hexagonal HfNb2AlC2 (No. 194) by PET-OMAD-S (machine-learned potential) → G_Hill 118.0 GPa, Hill-averaged Young's modulus 289.0 GPa, elastic stiffness constant C11 319.1 GPa, elastic stiffness constant C12 91.30 GPa, elastic stiffness constant C13 113.7 GPa, elastic stiffness constant C33 299.2 GPa
zinc-blende ZnS (No. 216) by r²SCAN → E_form -1.00 eV per atom; vs measured: formation enthalpy -206.1 kJ/mol
hexagonal BaFe4O7 (No. 176), +0.75% axial strain in the [1-100] direction by HSE12 (remark: not the ground state) → magnetization M 1.67 Bohr magnetons per atom
trigonal MgCd2S3 (No. 156) by GGA-PBEsol → average electron effective mass 0.16 m₀
hexagonal TaNb2ReS8 (No. 187) by HSEsol → density of states N(E) averaged over approximately E_F ± 0.4 eV 0.466 states/eV per atom
orthorhombic Ca2SiTe4 (No. 74), Imma-ordered, unlike-pair fraction 62% by r²SCAN (remark: doubtful: it includes the strain energy of another functional's geometry) → energy relative to the Cmmm ordering 224.4 meV per atom
cubic Rb2InBiBr6 (No. 225), fixed Rb2InBiI6 cell by GGA-PBEsol → median energy of optical transitions 3.808 eV
orthorhombic Mg2TeO5 (No. 63) by RS-DDH → calculated minimum direct band gap 5.333 eV, median energy of optical transitions 13.09 eV
trigonal PbCd2Se3 (No. 156) by GGA-PBEsol → calculated band gap 0.85 eV
Co3PtGe4 (C2/m) by GGA-PBEsol → compression modulus 166 GPa
rhombohedral Ti2Se3 (No. 166), -1% axial strain in the [11-20] direction by BEEF-vdW → density of states N(E) averaged over approximately E_F ± 0.2 eV 1.079 states/eV per atom, E_strain 0.735 meV per atom, uniaxial stress (tension positive) -0.806 GPa
tetragonal CdSn2Te3 (No. 139) by TPSS → density of states N(E) averaged over approximately E_F ± 0.2 eV 0.180 states/eV per atom
trigonal BaPbRu2O6 (No. 156) by MS-B86bl → density of states N(E) averaged over approximately E_F ± 0.2 eV 0.680 states/eV per atom
rhombohedral MgLa2TiO6 (No. 148) by GW (G0W0 from HSE06) → calculated minimum direct band gap 5.828 eV
monoclinic InSbTe2 (No. 12) by HSE → calculated band gap 0.72 eV
hexagonal VGa2 (No. 180) by MACE-MPA-0 (machine-learned potential) → lowest q = 0 optical phonon frequency ν_opt (minus sign if imaginary) 60.61 1/cm